Calculated properties

Y2O2(O2) (space group C2/m), start: r²SCAN | G0W0@r²SCAN | lowest direct E_g^QP (G0W0 from r2SCAN): 6.63 eV | lowest direct bandgap relative to the fundamental bandgap (one-shot GW from r2SCAN): 0.22 eV
10H-SiC (space group P3m1), start: r²SCAN | G0W0@r²SCAN | lowest direct E_g^QP (G0W0 from r2SCAN): 4.50 eV | lowest direct bandgap relative to the fundamental bandgap (one-shot GW from r2SCAN): 1.22 eV; vs expt.: SiC (cubic, F-43m): smallest direct gap 6.0 eV (300 K)
InSbTe (space group Pnma), start: r²SCAN | G0W0@r²SCAN | lowest direct E_g^QP (G0W0 from r2SCAN): 1.16 eV | lowest direct bandgap relative to the fundamental bandgap (one-shot GW from r2SCAN): 0.00 eV
MgAlON (space group R3m), start: r²SCAN | G0W0@r²SCAN | lowest direct E_g^QP (G0W0 from r2SCAN): 5.48 eV | lowest direct bandgap relative to the fundamental bandgap (one-shot GW from r2SCAN): 0.00 eV
CaTeO3 (space group P21), start: r²SCAN | G0W0@r²SCAN | lowest direct E_g^QP (G0W0 from r2SCAN): 5.55 eV | lowest direct bandgap relative to the fundamental bandgap (one-shot GW from r2SCAN): 0.00 eV
Y6MoO12 (space group R-3), start: r²SCAN | G0W0@r²SCAN | lowest direct E_g^QP (G0W0 from r2SCAN): 4.36 eV | lowest direct bandgap relative to the fundamental bandgap (one-shot GW from r2SCAN): 0.06 eV
NaNdPdO3 (space group C2/m) | G0W0@r²SCAN (remark: 4f levels left out) | lowest direct E_g^QP (G0W0 from r2SCAN): 2.55 eV | lowest direct bandgap relative to the fundamental bandgap (one-shot GW from r2SCAN): 0.26 eV
BaAu2O4 (space group I41/a), start: r²SCAN | G0W0@r²SCAN | lowest direct E_g^QP (G0W0 from r2SCAN): 3.19 eV | lowest direct bandgap relative to the fundamental bandgap (one-shot GW from r2SCAN): 0.03 eV
Sr2Al6O11 (space group Pnnm), start: r²SCAN | G0W0@r²SCAN | lowest direct E_g^QP (G0W0 from r2SCAN): 7.33 eV | lowest direct bandgap relative to the fundamental bandgap (one-shot GW from r2SCAN): 0.00 eV
chalcopyrite ZnSnAs2 (space group I-42d), start: r²SCAN | G0W0@r²SCAN | lowest direct E_g^QP (G0W0 from r2SCAN): 0.67 eV | lowest direct bandgap relative to the fundamental bandgap (one-shot GW from r2SCAN): 0.00 eV; vs expt.: band gap 0.7 eV (polycrystal, thermal gap from Arrhenius slope of high-temperature conductivity)
Mg2GeO4 (space group Fd-3m), start: r²SCAN | G0W0@r²SCAN | lowest direct E_g^QP (G0W0 from r2SCAN): 6.56 eV | lowest direct bandgap relative to the fundamental bandgap (one-shot GW from r2SCAN): 0.00 eV; vs expt.: Mg2GeO4 (spinel, Fd-3m): optical gap 5.1 eV (film, spectroscopic ellipsometry)
YScN2 (space group R-3m), start: r²SCAN | G0W0@r²SCAN | lowest direct E_g^QP (G0W0 from r2SCAN): 1.74 eV | lowest direct bandgap relative to the fundamental bandgap (one-shot GW from r2SCAN): 0.71 eV
rutile SnO2 (space group P42/mnm), start: r²SCAN | G0W0@r²SCAN | lowest direct E_g^QP (G0W0 from r2SCAN): 3.31 eV | lowest direct bandgap relative to the fundamental bandgap (one-shot GW from r2SCAN): 0.00 eV; vs expt.: band gap 3.6 eV (tetragonal)
Y3ScO6 (space group R-3), start: r²SCAN | G0W0@r²SCAN | lowest direct E_g^QP (G0W0 from r2SCAN): 6.80 eV | lowest direct bandgap relative to the fundamental bandgap (one-shot GW from r2SCAN): 0.00 eV
AcGaO3 (space group Pm-3m) | G0W0@r²SCAN | lowest direct E_g^QP (G0W0 from r2SCAN): 5.54 eV | lowest direct bandgap relative to the fundamental bandgap (one-shot GW from r2SCAN): 0.11 eV
CsScP2S7 (space group C2), start: r²SCAN | G0W0@r²SCAN | lowest direct E_g^QP (G0W0 from r2SCAN): 4.07 eV | lowest direct bandgap relative to the fundamental bandgap (one-shot GW from r2SCAN): 0.00 eV
IrSb2 (space group P21/c), start: r²SCAN | G0W0@r²SCAN | lowest direct E_g^QP (G0W0 from r2SCAN): 1.04 eV | lowest direct bandgap relative to the fundamental bandgap (one-shot GW from r2SCAN): 0.23 eV
Ba3AlSb3 (space group Cmce), start: r²SCAN | G0W0@r²SCAN | lowest direct E_g^QP (G0W0 from r2SCAN): 1.22 eV | lowest direct bandgap relative to the fundamental bandgap (one-shot GW from r2SCAN): 0.00 eV
BaRhF5 (space group C2/c), start: r²SCAN | G0W0@r²SCAN | lowest direct E_g^QP (G0W0 from r2SCAN): 3.75 eV | lowest direct bandgap relative to the fundamental bandgap (one-shot GW from r2SCAN): 0.00 eV
Ruddlesden-Popper Sr2TiO4, start: r²SCAN | G0W0@r²SCAN | lowest direct E_g^QP (G0W0 from r2SCAN): 4.30 eV | lowest direct bandgap relative to the fundamental bandgap (one-shot GW from r2SCAN): 0.29 eV
CaO2 (space group I4/mmm), start: r²SCAN | G0W0@r²SCAN | lowest direct E_g^QP (G0W0 from r2SCAN): 6.57 eV | lowest direct bandgap relative to the fundamental bandgap (one-shot GW from r2SCAN): 0.15 eV
ordered In0.25Al0.75P (space group P-43m), start: r²SCAN | G0W0@r²SCAN | lowest direct E_g^QP (G0W0 from r2SCAN): 2.68 eV | lowest direct bandgap relative to the fundamental bandgap (one-shot GW from r2SCAN): 0.00 eV
diamond (C), start: r²SCAN | G0W0@r²SCAN | lowest direct E_g^QP (G0W0 from r2SCAN): 7.60 eV | lowest direct bandgap relative to the fundamental bandgap (one-shot GW from r2SCAN): 1.84 eV; vs expt.: smallest direct gap 7.3 eV (diamond, 298 K)
Y3Si6N11 (space group P4bm), start: r²SCAN | G0W0@r²SCAN | lowest direct E_g^QP (G0W0 from r2SCAN): 4.86 eV | lowest direct bandgap relative to the fundamental bandgap (one-shot GW from r2SCAN): 0.05 eV